When O6 Pb1 S1 Sr1 (P312) is calculated with DFT (r2SCAN), the volume is 13.4 Å³ per atom.

When 2H-SnS2 (P-3m1) (ε_biax = -0.8% in the (10-10) plane) is calculated with DFT (LDA), the volume is 21.4 Å³ per atom.

When atokite (Pd3Sn) is calculated with mBEEF, the volume is 15.7 Å³ per atom. Measurements on Pd3Sn (Pm-3m) find a volume of 15.61 Å³/atom (diffraction).

We ran DFT-PBEsol on tetragonal PbTiO3 (P4mm) and found that its volume is 12.7 Å³ per atom. When it is measured, the volume is 12.66 Å³/atom (90 K, diffraction).

When As1 F2 S2 Sb1 (Pmn21) is calculated with r2SCAN+rVV10, the volume is 17.5 Å³ per atom.

When Mg2Pd2Sn (Immm) is calculated with PET-OMat-S (machine-learned potential), the volume is 19.2 Å³ per atom.

We ran hybrid DFT (HSE06) on 1T-PdSe2 (uniaxial strain ε = -1% along [0001]) and found that its volume is 20.1 Å³ per atom. In experiments on unstrained PdSe2 (Pbca), the volume is 21.20 Å³/atom (diffraction).

We ran DFT (r2SCAN) on Zn2SiSeS3 (P1) and found that its volume is 20.8 Å³ per atom.

When La2BiO3 (C2/m) is calculated with DFT (r2SCAN), the volume is 23.4 Å³ per atom.

We ran r2SCAN+rVV10 on Be1 Te1 (P4/nmm) and found that its volume is 24.0 Å³ per atom.

When Al2 As1 In2 P2 Sb1 (P1) is calculated with SOGGA, the volume is 25.1 Å³ per atom.

When F2 H1 Tl1 (R-3m) is calculated with DFT (r2SCAN), the volume is 19.4 Å³ per atom.

When Li2GeSe3 (Imm2) is calculated with DFT (LDA), the volume is 22.3 Å³ per atom.

We ran PBEsol+D3 on Al2 Ga1 In1 Sb4 (P-4m2) and found that its volume is 30.1 Å³ per atom.

We ran PET-MAD-S 1.6+D3(BJ) (machine-learned potential) on InSbS3 (C2/m) (+1% biaxial strain in the (100) plane) and found that its volume is 24.4 Å³ per atom.

When Cl1 Cs1 O2 Rb1 (Cm) is calculated with MACE-MPA-0 (machine-learned potential), the volume is 31.1 Å³ per atom.

When Sb3 Se2 (R-3m) is calculated with GAM, the volume is 31.9 Å³ per atom.

We ran revTPSS on C5 Si4 Ti1 (I-4) and found that its volume is 10.9 Å³ per atom.

We ran DFT (LDA) on InAl3N3As (Pm) and found that its volume is 13.8 Å³ per atom.

We ran DFT (LDA) on Ag1 Ru2 Ta1 (I-4m2) and found that its volume is 14.6 Å³ per atom.

We ran MACE-MPA-0 (machine-learned potential) on Al3 As1 In1 P3 (Pmm2) (3 GPa) and found that its volume is 22.0 Å³ per atom.

We ran BEEF-vdW on Cu4 Sc3 Si4 Y1 (C2/m) and found that its volume is 16.7 Å³ per atom.

When Al1 Co1 Ir1 Ti1 (F-43m) (4 GPa) is calculated with DFT-PBEsol, the volume is 12.9 Å³ per atom.

When α-Sn (Fd-3m) (1 GPa) is calculated with GFN1-xTB (tight binding), the volume is 33.9 Å³ per atom. In experiments on Sn (Fd-3m) at ambient pressure, the volume is 34.19 Å³/atom (diffraction).